Calculated properties

manganese selenophosphate (space group R-3, #148)
functional: DFT-PBE
formation energy: -0.3 eV per atom

CaTa4O11 (space group P6322)
functional: BLYP
cell volume per atom: 14 A^3/atom
measured: volume = 12.84 Å³/atom (diffraction)

LiZnN (space group F-43m)
functional: vdW-DF3-opt2
cell volume per atom: 10 A^3/atom
measured: volume = 9.67 Å³/atom (diffraction)

cesium yttrium cadmium selenide (CsYCdSe3) (space group Cmcm, #63), based on the r²SCAN-rVV10 crystal structure
functional: an optimally tuned hybrid with spin-orbit coupling
theoretical min. direct gap: 3.77 eV
measured: optical gap = 2.54 eV (for light along the 11.1 Å axis, at an unstated temperature, by optical absorption, on a single crystal)